Simulation summary

15R-zinc(II) sulfide by r²SCAN+rVV10 → magnetic moment 0.00 μ_B/atom
aluminum orthoborate [R-3c], temperature: 300 by Boltzmann equation in PET-OMat, on a structure that the potential relaxed and DFT didn't → Tr(κ$_{L}$)/3 at 300 K (BTE, ML interatomic potential) 36.45 W/m·K, lattice thermal conductivity along the most conductive direction at 300 K from the Boltzmann transport equation with a machine-learned potential 36.72 W/m·K, min. principal κ$_{L}$ (300 K, BTE, MLIP) 35.92 W/m·K, κ$_{ph}$ anisotropy ratio (max/min, 300 K, MLFF + BTE) 1.02, average lattice thermal conductivity without isotope scattering at 300 K from the Boltzmann transport equation with a machine-learned interatomic potential 36.96 W/m·K, mean relative phonon linewidth at 300 K (BTE, machine-learning potential) 0.63 %
Ge$_{3}$Te$_{2}$S$_{6}$ [Cccm] by r²SCAN+rVV10 → atomic volume 28.5 Å³/atom
Bi2TeS2 [Pnma] by r²SCAN with the gap of HSE06, with independent particles → film extinction coefficient at 365 nm 3.05, n$_{film}$(365 nm) 3.86
GeSiHI [P3m1] by HSE → calculated minimum vertical gap between the valence and conduction bands 1.44 eV
TlYTe$_{4}$ [P4/nbm] by r²SCAN+rVV10 → bulk modulus B$_{0}$ 37 GPa
BaZn(BO$_{3}$)F [P-6] by r²SCAN → shear modulus 32 GPa, tensile modulus 86 GPa
Li$_{3}$BO [Immm] by r²SCAN → enthalpy of formation -1.15 eV atom⁻¹
Th$_{3}$GeO$_{8}$ [P4/nbm] by G0W0 from r²SCAN (with r²SCAN's spin-orbit coupling added) → calculated direct bandgap E$_{g}$,dir (G0W0 with SOC) 6.85 eV, calculated difference between the direct and fundamental band gaps (G0W0+SOC) 0.00 eV
La$_{3}$Cu$_{3}$Bi$_{2}$Sb$_{2}$ [I2$_{1}$3] by r²SCAN+rVV10 → calculated E$_{g}$ 0.40 eV
Sc3TaO7 [Cm], (110) surface by r²SCAN → surface formation energy 0.95 J m-2
lithium metaaluminate [P-4m2] by r²SCAN → enthalpy of formation -2.91 eV atom⁻¹ [lab value: LiAlO2 (P41212): formation enthalpy = -1190 kJ/mol (298 K, Kubaschewski's thermochemical tables)]
Mg6CdO7 [R-3m] by HSE → enthalpy of formation -2.52 eV atom⁻¹
sphalerite-type cadmium telluride by DD-r²SCANH with spin-orbit coupling → calculated E$_{g}$ 1.59 eV [lab value: band gap = 1.4 eV (p-type electrode)]
chalcopyrite magnesium silicon phosphide [I-42d], temperature: 300 by HSE → lattice thermal conductivity (LTC) along the highest-LTC direction, HSE06-BTE, 300 K 26.48 W/m·K, average isotopically pure lattice thermal conductivity at 300 K (BTE, HSE06) 26.71 W/m·K, τ$_{4ph}$⁻¹/τ$_{tot}$⁻¹ for heat-carrying phonons at T = 300 K (HSE06, Boltzmann equation) 6.7 %, cutoff MFP giving half of the total lattice thermal conductivity at 300 K by the BTE with the HSE06 hybrid functional 195.4 nm, a-axis lattice thermal conductivity at 300 K (BTE, HSE06) 26.48 W/m·K, b-axis lattice thermal conductivity at 300 K (HSE06, phonon BTE) 26.48 W/m·K
RbCuSe [P6$_{3}$/mmc] by r²SCAN+rVV10 → ρ 4.95 g/cc, energy relative to competing phases 14 meV per atom, energy of cohesion 3.33 eV atom⁻¹
thallium antimony telluride [P2$_{1}$/c] by r²SCAN+rVV10 → atomic volume 34.0 Å³/atom [lab value: TlSbTe2 (R-3m): volume = 32.93 Å³/atom (diffraction)]
ZnIn2SnP4 [I-42m] by r²SCAN+rVV10 → atomic volume 23.9 Å³/atom
Al$_{7}$B$_{18}$ [P6/mmm] by r²SCAN → magnetic moment 0.00 μ_B/atom
two-layer pseudowollastonite (calcium metasilicate) [C2/c] by r²SCAN → magnetic moment 0.00 μ_B/atom
Zn(OH)$_{2}$·H$_{2}$O [P1] by r²SCAN → calculated E$_{g}$ 3.76 eV
KUS$_{3}$ [Pnma] by r²SCAN with independent particles and HSE06's gap → ion-clamped dielectric constant within the independent-particle approximation (IPA) 5.46, theoretical maximum solar cell efficiency for a film 30 nm thick 4.0 %, linear absorption coefficient at a wavelength of 589 nm 0.00 per μm
chalcopyrite TlAgS$_{2}$ by r²SCANh → atomic volume 25.6 Å³/atom
LiTiO$_{2}$ [Fd-3m], NM calculation by r²SCAN → enthalpy of formation -2.83 eV atom⁻¹